- iron selenide (FeSe) (P4/nmm), atomically thin sheet, N = 4 layers: rev-vdW-DF2 (remark: doubtful) electronic DOS in a window of about ±0.2 eV centered on the Fermi energy 0.738 states/eV per atom
- BiSbSTe$_{2}$ (R3m), atomically thin sheet, N = 2 layers: HSE06@PBE theoretical lowest direct bandgap 0.849 eV
- ScInGaAlS$_{6}$ (Cm): DFT (PBEsol) mean atomic volume 21.3 A^3/atom
- CoPtAl$_{2}$(010) surface (Pmc2$_{1}$), d$_{slab}$ = 15.5 Å: DFT (PBE) work function 4.87 eV
- BaPbH$_{6}$(11-20) surface (R-3m), d$_{slab}$ = 10.9 Å: PBE+D3(BJ) electron affinity (EA) 4.38 eV
- TaWO4 (Cmmm), (100) surface, 10.5 Å film: DFT (PBEsol) E$_{surf}$ 1.58 J m⁻²
- hafnium titanate (HfTiO$_{4}$) (P2/c), (001) slab, d$_{slab}$ = 7.6 Å: DFT (PBEsol) mean nearest-neighbour (NN) spacing 1.939 angstrom, vertical distance between the film's topmost and bottommost nuclei 5.976 angstrom, shortest interatomic distance 1.884 angstrom
- As$_{3}$PNb$_{4}$O$_{16}$ (P1): DFT-LDA (remark: doubtful: it includes the strain energy of another functional's geometry) excess enthalpy over a mechanical mixture of Pna21 AsNbO$_{4}$ and Pna21 PNbO$_{4}$ -2.227 meV/atom
- LaAgZnAs$_{2}$ (P3m1), lead atom occupying a silver lattice site, 1-in-6 replacement: BLYP+D3 (remark: doubtful: it includes the strain energy of another functional's geometry) substitutional energy 1.91 eV
- InVC$_{2}$ (P6$_{3}$mc): PET-OMat-S (machine-learned potential) bulk modulus B$_{0}$ 132 GPa
- HfTiGe$_{2}$(010) surface (Amm2), d$_{slab}$ = 3.8 Å: DFT (PBE) mean nearest-neighbour (NN) spacing 2.666 angstrom, vertical distance between the film's topmost and bottommost nuclei 2.349 angstrom, shortest interatomic distance 2.636 angstrom
- rutile tin dioxide(110) surface, d$_{slab}$ = 6.8 Å: DFT (PBEsol) E$_{vac}$ − E$_{VBM}$ 7.78 eV [experimental value: SnO2 (rutile, P42/mnm): ionisation energy 8.5 eV]